First-principles data

## Ga$_{26}$ZrAs$_{27}$ (space group F$\bar{4}$3m)
r²SCAN results
remark: the magnetic order is undecided
net magnetic moment: 0.02 μB/atom

## Sr2CuGa3 (space group Fmmm)
r²SCAN results
mean energy of a set of vacancies: 1.48 eV

## CoAsP (space group P2$_{1}$/c)
r²SCAN results
density: 6.46 g/cm³
energy above competing phases: -1 meV/atom
cohesive energy: 4.07 eV/atom

## ZnPd$_{4}$ (space group R$\bar{3}$m)
r²SCAN+rVV10 results
formation energy: -0.21 eV/atom

## NbCuO$_{3}$ (space group C2/m)
r²SCAN results
formation energy: -2.15 eV/atom

## Ga$_{24}$RhCo$_{11}$ (space group I4/mmm)
r²SCAN results
volume: 14.8 Å³/atom

## CoCaO$_{2}$ (space group Cmcm)
r²SCAN results
remark: the magnetic order is undecided
net magnetic moment: 0.00 μB/atom

## Ga$_{8}$RuSc$_{2}$ (space group P4/mmm)
r²SCAN results
density: 6.71 g/cm³
energy above competing phases: 11 meV/atom
cohesive energy: 3.86 eV/atom
states at Fermi level: 0.27 per eV per atom

## CuAl2-type iron digermanide
PBEsol results
net magnetic moment: 0.00 μB/atom

## Al$_{5}$Ca (space group P6/mmm)
r²SCAN results
density: 2.46 g/cm³
energy above competing phases: 41 meV/atom
cohesive energy: 3.48 eV/atom
states at Fermi level: 0.36 per eV per atom

## Sc$_{3}$GeSe$_{2}$ (space group Immm)
r²SCAN+rVV10 results
formation energy: -1.63 eV/atom

## ZrGe$_{2}$O$_{6}$ (space group P$\bar{3}$1m)
the RPA on the rivals' mixture (on r²SCAN's orbitals) results
energy above the rivals' mixture by the RPA: 50 meV per atom

## ordered Hg$_{0.25}$Zn$_{0.75}$Se (space group Pmn2$_{1}$), C incorporated on the Se sublattice
r²SCAN+rVV10, against HSE06's band edges results
defect's donor level, below the conduction-band bottom: 1.40 eV
defect's acceptor level, above the valence-band top: 0.29 eV
defect's deepest level, from the nearer band edge: 0.64 eV

## MnNbSi (space group P$\bar{6}$2m)
r²SCAN results
magnetisation with spins free to turn: 0.00 T
lead of the lowest order, collinear or not, over parallel spins: 82 meV per magnetic atom

## Mn3FeCo4 (space group P4/mmm), (001) surface
r²SCAN results
surface energy: 2.40 J/m2

## ZrMnFe (space group Amm2)
PBEsol results
volume: 13.7 Å³/atom

## Cu8C (space group Fm-3m)
r²SCAN results
formation energy: 0.27 eV/atom

## KTaO$_{3}$ (potassium metatantalate) (space group Pm$\bar{3}$m)
r²SCAN results
bulk modulus: 209 GPa
experiment: bulk modulus = 230 GPa

## beta-gallium sesquiselenide, Ni incorporated on the Ga sublattice
the study of a defect (r²SCAN, against HSE06's band edges) results
defect's formation energy in mid-gap, under the growth that favours it: 0.55 eV
defect's formation energy in mid-gap on its cheapest site, under the growth that favours it: 0.55 eV

## NbTiB$_{4}$ (space group P6/mmm)
RPA on RPBE's orbitals, for r²SCAN+rVV10's lowest face results
surface energy by the RPA: 2.82 J/m²

## Rh$_{8}$ScSr$_{7}$Te$_{8}$O$_{48}$ (space group C2)
r²SCAN results
shear modulus: 48 GPa
Young's modulus: 125 GPa

## Al$_{2}$Te$_{2}$Se (space group Imm2)
r²SCAN+rVV10 results
bulk modulus: 30 GPa

## BiSb$_{7}$P$_{8}$O$_{32}$ (space group Cm)
rev-vdW-DF2 results
net magnetic moment: 0.00 μB/atom

## CuRh$_{2}$Sr$_{2}$ (space group Immm)
r²SCAN results
largest atomic moment: 0.48 μB
magnetisation: 0.00 T
size of the spin polarisation at Fermi level: 0.00 %
lead of parallel spins over the best other order: -7 meV per magnetic atom

## Fe$_{2}$Dy$_{4}$N$_{7}$ (space group C2/m)
r²SCAN results
formation energy: -1.15 eV/atom

## Zn$_{2}$Sr$_{2}$As$_{3}$(010) slab (space group C2/m)
HSE06, as a correction to r²SCAN+rVV10 results
ionisation energy by HSE06: 3.56 eV
electron affinity by HSE06: 2.88 eV

## Ruddlesden–Popper Ti$_{3}$Sr$_{4}$O$_{10}$, Br interstitial
r²SCAN results
volume that one added Br atom takes up: 30.3 Å³
change of the cell's net moment with one Br atom added: 1 μB

## Bi$_{4}$SnIn$_{4}$(110) slab (space group I4/m)
r²SCAN results
remark: on (110), C next to In, O to Bi and In
barrier to splitting gaseous CO2 in r2SCAN: 1.665 eV
transition-state energy for splitting CO2 in r2SCAN: 1.67 eV

## Lu$_{16}$O$_{16}$TeSe$_{7}$ (space group C2/m)
r²SCANh results
net magnetic moment: 0.00 μB/atom

## PbPt$_{2}$Tb$_{2}$ (space group P4/mbm), neutral Tb vacancy defect
r²SCAN results
remark: 4f moments left out
change of the net moment by a vacancy: 0.00 μB

## Li$_{2}$NaSb (space group Fm$\bar{3}$m)
QSGW results
calculated band gap: 2.04 eV

## C14 FeBe2 (space group P63/mmc)
r²SCAN results
largest atomic moment: 2.39 μB
magnetisation: 0.96 T
size of the spin polarisation at Fermi level: 2 %
lead of parallel spins over the best other order: 122 meV per magnetic atom
experiment: saturation moment per atom = 0.65 μB (magnetization)